DFT results

Calculations on a neutral Ga vacancy in GaAl3PAs3 (P3m1) (32-atom cell) with r²SCAN yield an average displacement of first-nearest-neighbor atoms away from the defect site of -0.058 angstrom and a maximum atomic displacement in the host lattice of 0.062 angstrom.

Calculations on the (11-20) facet of Cl6NbRb (R-3, rhombohedral) (slab thickness = 14.1 Å) with N12-SX yield an electron affinity (EA) of 4.88 eV.

Calculations on the (110) facet of MgPd2Y (P4/mmm, tetragonal) (slab thickness = 4.8 Å) with GGA-PBEsol yield an E_vac − EF of 3.46 eV.

Calculations on the (101) facet of LaOSe2Te (P4/nmm, tetragonal) (slab thickness = 7.9 Å) with GGA-PBEsol yield a calculated energy gap of 0.18 eV.

With r²SCAN, we obtain for Ga substituting for Al (next to 9 Al and 3 Cu) in Ag3Cu2Al3 (R3m) (1 in 12) an average DOS within approximately ±0.4 eV of the Fermi level of 0.258 states/eV per atom.

With r2SCAN+SOC, we obtain for the neutral Pt_Ge defect in GePt7 (Fm-3m, cubic) (32-atom supercell, Ge-rich conditions) a ΔEf of 1.38 eV.

With r²SCAN, we obtain for the Al_Fe defect in Ba3Fe2InO9 (P-3m1, trigonal) (1 in every 4 substituted) an average DOS within approximately ±0.4 eV of the Fermi level of 0.303 states/eV per atom, a total spin magnetic moment of the cell of 9.93 Bohr magnetons and a largest on-site spin moment of 2.818 Bohr magnetons.

Calculations on a two-dimensional crystal of Br4MgPb (P2/m, monoclinic) (1L) with TASK yield a hole effective mass mh* harmonically averaged over directions of 0.890 m₀.

Calculations on the (10-11) facet of Bi2PSn4 (R-3m, rhombohedral) (slab thickness = 7.4 Å) with r2SCAN+rVV10 yield an E_vac − EF of 4.22 eV.

With HSE12, we obtain for a sheet of Mo2SeTe3 (C2/m) (2 layers) a calculated energy gap of 1.62 eV.

With PET-OMat-S (machine-learned potential), we obtain for the (100) surface of ZrCuSiP (P4/nmm) (3.6 Å film) an E_surf of 1.51 J/m^2.

With rev-vdW-DF2, we obtain for CdPbS2 (P4/mmm, tetragonal) a calculated energy gap of 0.00 eV.

With WC, we obtain for O8Ti3V (Immm, orthorhombic) (remark: doubtful: it includes the strain energy of another functional's geometry) a ΔE_mix vs. P42/mnm VO2 and P42/mnm TiO2 of 27.90 meV/atom.

Calculations on Se substituting for Al in ZnAl2O4 spinel (Fd-3m) (1 in 16) with GGA-PBEsol yield a ΔE_sub of 9.58 eV.

With optB88-vdW, we obtain for a (100) thin film of NSc3Si (~9 Å thick, indexed on the ordered crystal's axes, outermost Sc replaced by In) an E_vac − EF of 4.05 eV.

Calculations on Sn substituting for Al (site 6 of 6) in Al2O3 (Pm) (1 in 12) with TASK yield a total spin magnetic moment of the cell of 0.998 Bohr magnetons and a largest on-site spin moment of 0.418 Bohr magnetons.

Calculations on a (001) film of LiCaAs (about 8 Å thick) with LDA yield an electron affinity (EA) of 2.08 eV.

Calculations on the Te_S defect (site 2 of 2) in AgS2SeY4 (P2/m, monoclinic) (1 in every 8 substituted) with LDA yield an average DOS within approximately ±0.4 eV of the Fermi level of 0.543 states/eV per atom.

Calculations on Ba2CaS4Sr (P2/m, monoclinic) with GGA-PBEsol yield an average volume per atom of 28.0 Å³/atom.

Calculations on the Si_In defect in Cd2InLiTe4 (I-42m, tetragonal) (1 in every 4 substituted) with HSE06 yield a calculated largest energy gap near the Fermi level of 1.291 eV and a calculated energy of the lowest unoccupied state relative to the highest occupied state of 0.000 eV.

Calculations on AlBe2GaN6Si2 (P1, triclinic) with r²SCAN yield a hole effective mass mh* harmonically averaged over directions of 0.847 m₀, a Voigt–Reuss–Hill shear modulus of 156.5 GPa, a VRH-averaged elastic modulus E of 379.9 GPa, a ΔE_mix vs. Cc BeAlSiN3 and Cc BeGaSiN3 of 1.164 meV/atom, a ν (Hill average) of 0.214 and a polycrystalline longitudinal sound velocity of 10.57 km/s.

With HSE06, we obtain for the neutral In_i defect in InMg3Rh3 (R-3m, rhombohedral) (relative to the pure elements, supercell of 28 atoms) (remark: doubtful: it includes the strain energy of another functional's geometry) a ΔEf of -0.81 eV.

With optB88-vdW, we obtain for the (11-20) facet of C2Hf3NbSi2 (P3m1, trigonal) (slab thickness = 8.0 Å) an average DOS within approximately ±0.2 eV of the Fermi level of 0.443 states/eV per atom.

With HSE12, we obtain for the (100) facet of Ge2Hf2Pd (P4/mbm, tetragonal) (slab thickness = 9.8 Å) a calculated energy gap of 0.00 eV.

Calculations on CuNiPd (I4mm, tetragonal) with EAM (force field) yield an average volume per atom of 12.7 Å³/atom.

With HSE06, we obtain for the (110) facet of MoPd2 (Cmcm, orthorhombic) (slab thickness = 8.3 Å) an E_vac − EF of 4.07 eV.

Calculations on the (11-20) facet of LiNbO3-type MgO3Ti (R3c, rhombohedral) (slab thickness = 5.1 Å) with LDA+U yield a calculated minimum direct band gap of 3.411 eV. In experiments on bulk MgO3Ti (R-3), the band gap is 3.7 eV (298 K).

Calculations on La substituting for W in WAl12 (Im-3) (1 in 4) with r²SCAN yield an average DOS within approximately ±0.4 eV of the Fermi level of 0.389 states/eV per atom.

With HSE06, we obtain for CdSe4Zn3 (Cm, monoclinic) a calculated largest energy gap near the Fermi level of 2.086 eV and a calculated energy of the lowest unoccupied state relative to the highest occupied state of 2.086 eV. When CdSe4Zn3 (alloy, F-43m) is measured, the band gap is 2.46 eV (film, 15 K, photoluminescence).

Calculations on the (100) facet of AuPtW (P4/nmm, tetragonal) (slab thickness = 5.5 Å) with BLYP (remark: doubtful: it includes the strain energy of another functional's geometry) yield an E_surf of 0.97 J/m^2.

With r2SCAN+rVV10, we obtain for the (110) surface of CoNi2Ga3 (P4/mmm) (8.0 Å film) an E_vac − EF of 4.91 eV.

Calculations on the neutral V_Zr defect in C5Ti3Zr2 (R-3m, rhombohedral) (40-atom host supercell) with HSE06 yield an average DOS within approximately ±0.4 eV of the Fermi level of 0.217 states/eV per atom.